Within r2SCAN+rVV10, orthorhombic Cl2 Pb2 Te1 (space group Pnma, orthorhombic) is found to have a bulk elastic modulus of 21 GPa.
Within r2SCAN+rVV10, K2SeO3 (space group P-3) is found to have a crystallographic density Dx of 3.09 g cm⁻³, an energy relative to the most stable decomposition products of -87 meV atom⁻¹ and a cohesive energy per atom of 3.83 eV/atom. Experimentally, K2SeO3 (phase not stated) has a density of 2.851 g/cm³.
The (1 3 1) surface of triclinic Ge2 Pd13 (space group P1̄, triclinic) was studied in RPBE, where its work function Φ equals 4.8 eV.
hexagonal ordered DySe₀.₂₅S₀.₇₅ (space group P6₃/mmc, hexagonal) was studied in r2SCAN meta-GGA, where its crystallographic density Dx equals 7.92 g cm⁻³, its energy relative to the most stable decomposition products equals -2 meV atom⁻¹ and its N(EF) equals 0.35 per eV per atom.
O3-Na₃Ni₂SbO₆ was studied in r2SCAN meta-GGA, where its max. atomic moment equals 1.64 Bohr magnetons, its saturation magnetization equals 0.00 T and its energy of the lowest non-ferromagnetic order relative to the ferromagnetic state equals -3 meV per magnetic atom.
Within r2SCAN meta-GGA, the (101̄0) surface of hexagonal Cu1 Hf5 Pb3 (space group P6₃/mcm, hexagonal) is found to have an Ead of F using r²SCAN of -2.775 eV.
monoclinic Nb1 O20 Sb4 V3 (space group P2, monoclinic) was studied in r2SCAN+rVV10, where its total magnetic moment per atom equals 0.0 μB/atom.
trigonal Ba1 Co1 O2 (space group P3₁21, trigonal) was studied in HSE06 hybrid DFT, where its volume per atom equals 17 A^3/atom. In the lab, it shows a volume of 16.62 Å³/atom (diffraction).
Within HSE06 with spin-orbit coupling where it matters, at 300 K, monoclinic Ag2 Hg1 S2 Se2 Sn1 (space group C2, monoclinic) is found to have a hole density-of-states effective mass (HSE06) of 0.81 m_0.
orthorhombic Bi1 Rh1 Sr1 (space group Pnma, orthorhombic) was studied in r2SCAN meta-GGA, where its theoretical VBM–CBM gap equals 0.0 eV.
Within derived from HSE06, and from the study of doping limits (r2SCAN+rVV10, against HSE06's band edges), orthorhombic ordered Hg₀.₂₅Zn₀.₇₅S (space group Pmn2₁, orthorhombic) is found to have a Fermi energy range ΔEF between the two doping limits of 2.38 eV.
The (0 0 1) surface of tetragonal La3 N6 V2 (space group I4/mmm, tetragonal) was studied in RPBE, where its adsorption energy of intact H₂O (RPBE) equals -0.44 eV.